{"formula": "Na7Co2O6", "sg": "C2/c", "xc": "r2SCAN meta-GGA", "μ_spin(Co) [Bohr magnetons]": 2.50}
{"formula": "perovskite KCoF3", "sg": "Pm-3m", "xc": "revPBE", "μ_spin(Co) [Bohr magnetons]": 2.53, "lab value": "ordered moment = 3.33 μB (powder, for Co, neutron diffraction)"}
{"formula": "Heusler GaTiCo2", "xc": "optB88-vdW", "μ_spin(Co) [Bohr magnetons]": 0.61}
{"formula": "full-Heusler TiCo2Si", "xc": "optB88-vdW", "μ_spin(Co) [Bohr magnetons]": 1.01, "μ_spin(Ti) [Bohr magnetons]": 0.01}
{"formula": "Heusler SnTiCo2", "xc": "r²SCAN0", "μ_spin(Co) [Bohr magnetons]": 1.70, "μ_spin(Ti) [Bohr magnetons]": 0.79, "lab value": "ordered moment = 1.03 μB (for Co, Moment per Co)"}
{"formula": "ilmenite cobalt titanium trioxide", "xc": "GGA-PBE", "μ_spin(Co) [Bohr magnetons]": 2.43, "lab value": "ordered moment = 3.08 μB (for Co, at 1.5 K, by neutron diffraction, on a powder)"}
{"formula": "cobalt disulphide", "sg": "#205", "xc": "r²SCAN+D4", "μ_spin(Co) [Bohr magnetons]": 1.04, "lab value": "ordered moment = 0.9 μB (pyrite type, for Co, neutron diffraction and NMR)"}
{"formula": "dicobalt boride", "sg": "#140", "xc": "revTPSS", "μ_spin(Co) [Bohr magnetons]": 1.14, "lab value": "ordered moment = 0.81 μB (single crystal, for Co, magnetometry)"}